As measured, bulk AgMnO2 (C2/m) has a band gap of 1.43 eV (powder, indirect optical transition). With LDA, we obtain for the (100) AgMnO<sub>2</sub> surface (C2/m) (10.7 Å film) (remark: not the ground state) a calculated band gap of 0.00 eV.
Calculations on the (10-11) face of Zr<sub>2</sub>C (dizirconium carbide) (R-3m) (11.3 Å film) with PBEsol yield a calculated band gap of 0.00 eV.
Calculations on Mn<sub>2</sub>Pd<sub>3</sub>Ag<sub>4</sub>Au<sub>2</sub> (C2/m) with r2SCAN yield a calculated band gap of 0.00 eV.
With HSE06, we obtain for V<sub>4</sub>NiGa (Cmmm) a calculated band gap of 0.00 eV.